indium aluminum nitride InAlN₂ (P3m1)
functional: GW (G0W0@PBE)
theoretical min. direct gap: 1.532 eV
observed: Al0.5In0.5N (alloy, wurtzite, P63mc): optical gap 2.56 eV (film, sputtered on sapphire, degenerate n-type 10^20-10^21 cm-3, Burstein-Moss shifted)

GeSi3O8 (C2/m), at 6 GPa
functional: GW (G0W0@PBE)
theoretical min. direct gap: 6.937 eV

SiSn (Imm2)
functional: PBE0
theoretical min. direct gap: 1.069 eV

indium gallium aluminum phosphide In₂GaAlP₄ (P3m1)
functional: DFT (PBE)
theoretical min. direct gap: 0.674 eV

cesium rubidium bromide Cs₂RbBr₃ (I4/mmm)
functional: DFT (PBE)
theoretical min. direct gap: 4.208 eV

In₂AsP (P-4m2)
functional: DFT (PBEsol)
remark: doubtful: the gap is so narrow that the bands may be crossed or inverted
theoretical min. direct gap: 0.062 eV

SiWO₅ (I4mm), at a pressure of 9 GPa
functional: DFT (PBE)
theoretical min. direct gap: 1.899 eV

WMoSe4 (P-3m1)
functional: PBE+D3(BJ)
theoretical min. direct gap: 1.317 eV
observed: WMoSe4 (alloy, P63/mmc): smallest direct gap 1.6 eV (80 K, reflectance)

LiBSiO₄ (I-4)
functional: mBJ
theoretical min. direct gap: 9.563 eV

Ge₅Si₃ (Pmm2), uniaxial ε_[100] = +1.5%, ε_⊥ = 0
functional: HSE06@PBE
theoretical min. direct gap: 1.037 eV

MgSnTa2O8 (Amm2), +1% biaxial strain in the (010) plane
functional: r2SCAN0
theoretical min. direct gap: 4.954 eV

wurtzite BN
functional: DFT (LDA)
theoretical min. direct gap: 8.317 eV
observed: BN (hexagonal (h-BN), P63/mmc): smallest direct gap 6.45 eV (film, doped, 300 K, photocurrent excitation spectroscopy)

t-ZrO₂, under +1.5% shear between [001] and [100]
functional: DFT (PBE)
theoretical min. direct gap: 4.118 eV
observed: ZrO2 (tetragonal, P42/nmc): smallest direct gap 5.87 eV (film, nanostructure, 5 nm layers in Al2O3 nanolaminate, Al2O3 absorption subtracted, optical transmission and reflection)

PtS (P42/mmc)
functional: GW (G0W0@PBE)
theoretical min. direct gap: 1.162 eV
observed: optical gap 0.8 eV (298 K)

Pb4SSeTe2 (Pmm2), -0.8% biaxial strain in the (001) plane
functional: DFT (PBEsol)
theoretical min. direct gap: 0.203 eV

lithium niobium silver oxide LiNb₂AgO₆ (R32), uniaxial ε_[0001] = +2%, ε_⊥ = 0
functional: HSE06@PBE
theoretical min. direct gap: 3.312 eV

MgGe₃Zn₂O₆ (P3m1)
functional: hybrid DFT (HSE06)
theoretical min. direct gap: 1.827 eV

ScGaAl2N4 (P-42m)
functional: WC
theoretical min. direct gap: 3.346 eV

Al₆P₅N (P31m), biaxially strained by +2.4% in the (0001) plane, cell otherwise fixed
functional: HSE06@PBE
theoretical min. direct gap: 2.256 eV

SnSiC₂ (P-4m2), using the GeSiC₂ cell parameters
functional: B3LYP
theoretical min. direct gap: 3.841 eV

SnGeSi₂O₈ (Pmmm)
functional: PBE0@PBE
theoretical min. direct gap: 4.800 eV

mercury beryllium sulfide HgBeS₂ (P3m1)
functional: HSE06@PBE
theoretical min. direct gap: 1.807 eV

spinel MgRh₂O₄
functional: HSE06@PBE
theoretical min. direct gap: 2.932 eV

ε-FeSi, biaxially strained by -0.8% in the (001) plane
functional: GW (G0W0@PBEsol)
theoretical min. direct gap: 0.247 eV
observed: unstrained FeSi (cubic FeSi (B20), P213): smallest direct gap 0.07 eV (single crystal, 7 K, spectroscopic ellipsometry)

Ga₄Sb₃As (Pmm2)
functional: DFT (PBEsol)
remark: doubtful: the gap is so narrow that the bands may be crossed or inverted
theoretical min. direct gap: 0.086 eV
observed: GaAs0.25Sb0.75 (alloy, F-43m): band gap 0.68 eV (polycrystal, 300 K, optical)

barium zirconium titanium oxide Ba₂ZrTiO₆ (P4/mmm), at a pressure of 4 GPa
functional: rev-vdW-DF2
theoretical min. direct gap: 2.032 eV

Hf₃Si₃N₈ (P-6)
functional: DFT (r2SCAN)
theoretical min. direct gap: 2.825 eV

scandium lutetium aluminum oxide Sc₂LuAlO₆ (P-6m2), +3% strain applied along the [0001] axis
functional: hybrid DFT (HSE06)
theoretical min. direct gap: 5.190 eV

tin chloride SnCl₂, 2D sheet, using the PbCl₂ cell parameters
functional: DFT (PBE)
theoretical min. direct gap: 3.195 eV

Al₄As₃Sb (R3m), at a pressure of 2 GPa
functional: r2SCANh
theoretical min. direct gap: 1.689 eV

Cd₃ZnS₃Se (R3m)
functional: revTPSS
theoretical min. direct gap: 1.274 eV

indium aluminum zinc oxide InAlZnO₄ (R3m)
functional: hybrid DFT (HSE06)
theoretical min. direct gap: 3.461 eV